Computed values

* CGeSi₁₀Sn₄ [Pm]: GFN1-xTB (tight binding) volume 22 Å³ per atom
* AgAu₂Sn [Fm3̄m]: PBEsol volume 19 Å³ per atom
* ordered In₀.₅Ga₀.₅S₀.₅Te₀.₂₅Se₀.₂₅ [P31m]: PBE+D3(BJ) volume 27 Å³ per atom
* scheelite-type sodium perrhenate: PBEsol volume 14 Å³ per atom
* alpha-tantalum hemicarbide [P3̄m1]: r2SCAN volume 14 Å³ per atom [expt.: volume 13.77 Å³/atom (293 K, diffraction)]
* HfZrSi2O8 [I-4]: PBEsol volume 10 Å³ per atom
* gray arsenic: PET-OMat-S+D3(BJ) (machine-learned potential) volume 21 Å³ per atom [expt.: volume 21.33 Å³/atom (78 K, diffraction)]
* ordered WSe₁.₇₅S₀.₂₅ [R3m]: r2SCAN+D3(BJ) volume 20 Å³ per atom